crystal & space group & system & experiment & method & remark & result \\
\hline
stishovite (SiO2) & P42/mnm & - & SiO2 (phase not stated): electronic permittivity 2.3 (square of refractive index) & PBE & - & ε$_{∞}$ (isotropic average) 3.408 \\
rock-salt NaCl & Fm$\bar{3}$m & - & electronic permittivity 2.25 (cubic), refractive index 1.54 (visible) & PBE+D3(BJ) & - & ε$_{∞}$ (isotropic average) 2.535; long-wavelength refractive index n$_{∞}$ averaged over polarisation directions 1.592; birefringence Δn (n$_{e}$ − n$_{o}$) 0.000 \\
tetragonal PbCsBr$_{2}$I & P4/mmm & +0.8% strain applied along the [110] axis & - & PBEsol & doubtful: the k-mesh, or the interpolation on it, may be too coarse & ε$_{∞}$ (isotropic average) 4.544; long-wavelength refractive index n$_{∞}$ averaged over polarisation directions 2.132 \\
hexagonal ordered CdSe$_{0.5}$S$_{0.5}$ & P6$_{3}$mc & - & CdSe0.5S0.5 (alloy, P63mc): refractive index 2.35 (film, transmission) & PBEsol & doubtful & ε$_{∞}$ (isotropic average) 7.472; long-wavelength refractive index n$_{∞}$ averaged over polarisation directions 2.733 \\